DFT results

PBEsol gives PtNiSi4 (R-3m) (under 2.5 GPa) a volume of 14.4 Å³/atom. PBEsol predicts that WMo2GeSi5 (Cm) (uniaxial [010] strain of -2.4%) has a volume of 13.4 Å³/atom. TPSS predicts that FeCoPtNi (Pmmm) has a density of states within about 0.2 eV of the Fermi level of 0.565 states/eV per atom, a spin polarisation near the Fermi level of -41.16 % and a largest spin moment on one atom of 3.024 μB. PBEsol+U gives HfSiO4 (C2) (fixed TiSiO4 cell) (remark: doubtful) a hole mass (harmonic mean over directions) of 2.671 m_e. PBE+U predicts that Cd4NiO5 (R-3m) has a largest spin moment on one atom of 1.780 μB. Experiment gives unstrained Al2O3 (C2/m) a volume of 9.37 Å³/atom (diffraction). PET-OMAD-S (machine-learned potential) gives theta-Al2O3 (+0.5% equibiaxial strain in (001)) a volume of 9.5 Å³/atom. PET-OMat-S (machine-learned potential) gives LiNb2AgO6 (R32) (uniaxial [0001] strain of -1%) an energy relative to the unstrained cell of 0.613 meV/atom and a uniaxial stress, positive in tension of -1.622 GPa. revPBE predicts that YScGaN3 (P3m1) (uniaxial [11-20] strain of +1%) (remark: doubtful) has a mean electron mass of 0.35 m_e. PBEsol gives Ge6SiO8 (P63mc) (remark: doubtful) a mean electron mass of 0.60 m_e. PBE gives HfW3Mo2N6 (C2/m) (under 2 GPa) a volume of 10.4 Å³/atom. PET-OMat-S+D3(BJ) (machine-learned potential) gives In3P2As (Cc) a shear modulus (Hill average) of 28.66 GPa and a Young's modulus (Hill average) of 74.27 GPa. PBEsol predicts that CoAg2NiAl4 (I4mm) has a density of 6.717 g/cm³, a mean distance to the nearest neighbour of 2.561 Å, a lattice constant a of 4.206 Å, a lattice constant c of 12.33 Å and a mean distance from the Ag site to its 12 nearest neighbours of 2.732 Å. SevenNet-l3i5 (machine-learned potential) gives AgBiO2 (P4mm) a volume of 16.7 Å³/atom. MACE-MPA-0 (machine-learned potential) gives Cu3Au-type TiPt3 a longitudinal speed of sound in a polycrystal of 4.829 km/s, a transverse speed of sound in a polycrystal of 2.555 km/s and an elastic Debye temperature of 342.4 K. WC+SOC predicts that SnSi2CGe2 (P3m1) (under 5 GPa) has a calculated band gap of 0.00 eV. MACE-MPA-0 (machine-learned potential) predicts that Li4CaSe2I2 (P4/mmm) has a bulk modulus of 20 GPa. Experiment gives MnFe2O4 (Fd-3m) a saturation moment per atom of 0.697 μB (spinel, ceramic, extrapolated to 0 K, fired at 1330 C in air). PBE predicts that spinel MnFe2O4 (Fd-3m) has a net moment of 0.71 μB/atom. PBEsol predicts that Pb6SeTe5 (P-3m1) (uniaxial [11-20] strain of +1%) (remark: doubtful) has a mean electron mass of 0.12 m_e. PBE gives Ba2SrZr3O9 (Cmmm) (remark: without LO-TO splitting) a top optical phonon of 750 cm-1. GLLB-SC gives W4SeS7 (R3m) (+1% biaxial strain in the (0001) plane) a calculated band gap of 1.35 eV. In the lab, Au (Fm-3m) shows a bulk modulus of 167 GPa (fcc, commercial purity). vdW-DF-cx gives Au (Fm-3m) a bulk modulus of 189 GPa. As measured, GeS2 (amorphous) has an optical gap of 3.2 eV (298 K, approximate). GW (G0W0@PBE) gives GeS2 (P42/nmc) a calculated band gap of 2.17 eV. PBEsol gives NaMgAs (P4/nmm) (under 2 GPa) a lowest optical phonon at the zone centre (negative if imaginary) of 100.3 cm⁻¹. PBEsol gives IrNiGeSi (Pmc21) (uniaxial [010] strain of -0.5%) a volume of 13.7 Å³/atom.